Calculated properties

## AlInSe$_3$ (R3c, No. 161), $\mathrm{Vac_{In}}^{0}$ defect, 30-atom cell, from the pure elements
PW91 results
remark: doubtful: it includes the strain energy of another functional's geometry
formation enthalpy: 3.64 eV

## (0 1 0) Ga$_3$As$_2$Sb surface (Imm2, No. 44), 18.8 Å film
r2SCAN+rVV10 results
remark: doubtful: it includes the strain energy of another functional's geometry
surface energy γ: 0.82 J/m2

## InAlO3 (R32)
PBEsol results
unit-cell parameter a: 5.189 angstrom
c: 13.61 angstrom

## (1 0 0) ordered Ba$_{0.5}$Sr$_{0.5}$Si$_2$ surface (I$\bar{4}$m2, No. 119), 9.0 Å film
PBEsol results
surface energy γ: 0.83 J/m2

## GaZnHf (P$\bar{6}$2m, No. 189)
PET-OMat-S (machine-learned potential) results
bulk modulus B$_0$: 106 GPa

## titanium nitride (TiN)
PBEsol results
average volume per atom: 9.3 A^3/atom
lab value: volume = 9.49 Å³/atom (diffraction)

## ordered Ga$_{0.5}$Al$_{0.5}$As (P3m1, No. 156)
PET-OMat-S (machine-learned potential) results
ΔH$_f$: -0.40 eV per atom

## In$_2$SbBi (P4mm, No. 99)
PBE+D3(BJ) results
average volume per atom: 28.4 A^3/atom

## ordered GaSe$_{0.875}$S$_{0.125}$ (Cm, No. 8)
PBE+D3(BJ) results
mean interlayer distance: 7.912 angstrom

## Pb2TeSe (P4/mmm)
PBE0 results
remark: doubtful: it includes the strain energy of another functional's geometry
alloy formation enthalpy from the Fm$\bar{3}$m parent compounds PbSe and PbTe: 41.13 meV atom⁻¹

## rhombohedral lanthanum aluminate (R$\bar{3}$c, No. 167)
GW (G₀W₀@PBE) results
computed bandgap energy: 5.95 eV
lab value: band gap = 5.6 eV (perovskite)

## In$_3$Lu (Pm$\bar{3}$m, No. 221)
LDA results
electronic density of states near the Fermi level (within about 0.2 eV): 0.415 states/eV per atom